When cubic ordered Zn<sub>0.25</sub>Hg<sub>0.75</sub>Te in P-43m is calculated with PBEsol, the V/N is 33 Å³/atom. When hexagonal Fe<sub>4</sub>Zr<sub>3</sub>Sb<sub>2</sub> in P-62m (+3% axial strain in the [11-20] direction) is calculated with PBE, the V/N is 17 Å³/atom. We ran PBEsol on B2NP in R3m and found that its V/N is 9 Å³/atom. We ran PBE+D4 on orthorhombic ordered Mg<sub>0.25</sub>Cd<sub>0.25</sub>Zn<sub>0.5</sub>O in Amm2 (+0.75% axial strain in the [010] direction) and found that its V/N is 14 Å³/atom. When orthorhombic Ni<sub>4</sub>MgBa<sub>2</sub>Ge<sub>4</sub> in Cmcm is calculated with PBE, the V/N is 19 Å³/atom. When CrMn2GaN in P4/mmm is calculated with PET-OMat-S (machine-learned potential), the V/N is 11 Å³/atom. We ran PET-OMat-S (machine-learned potential) on trigonal MoTa<sub>5</sub>C<sub>3</sub>N<sub>3</sub> in P3m1 (+2% axial strain in the [11-20] direction) and found that its V/N is 11 Å³/atom. When orthorhombic AlGa<sub>2</sub>AsSb<sub>2</sub> in Imm2 is calculated with PBE, the V/N is 28 Å³/atom. When hexagonal PtMg<sub>2</sub> in P6<sub>2</sub>22 ((10-10) biaxial strain, ε = +2%) is calculated with PET-OMat-S (machine-learned potential), the V/N is 20 Å³/atom. We ran SevenNet-l3i5 (machine-learned potential) on hexagonal NiIr<sub>2</sub>Fe in P-6m2 and found that its V/N is 13 Å³/atom. When KLuS2 in R-3m is calculated with PBE, the V/N is 25 Å³/atom. Measurements on KLuS2 (R-3m) find a volume of 24.61 Å³/atom (301 K, diffraction). When monoclinic ordered Sn<sub>0.3</sub>Ge<sub>0.4</sub>Si<sub>0.3</sub> in Cm ((11-20) biaxial strain, ε = +3%) is calculated with PET-MAD-S 1.6 (machine-learned potential), the V/N is 27 Å³/atom. We ran optB88-vdW on L12 Ni<sub>3</sub>Mn in Pm-3m and found that its V/N is 11 Å³/atom. Measurements on it find a volume of 11.60 Å³/atom (diffraction). We ran r2SCAN on trigonal NiCr<sub>3</sub>As<sub>4</sub> in P-3m1 and found that its V/N is 16 Å³/atom. When monoclinic Zr<sub>2</sub>HfSiO<sub>8</sub> in C2/m (-2% axial strain in the [100] direction) is calculated with PBEsol, the V/N is 11 Å³/atom. We ran LDA on Zn2SnSiO6 in R3 (+2% biaxial strain in the (11-20) plane) and found that its V/N is 10 Å³/atom.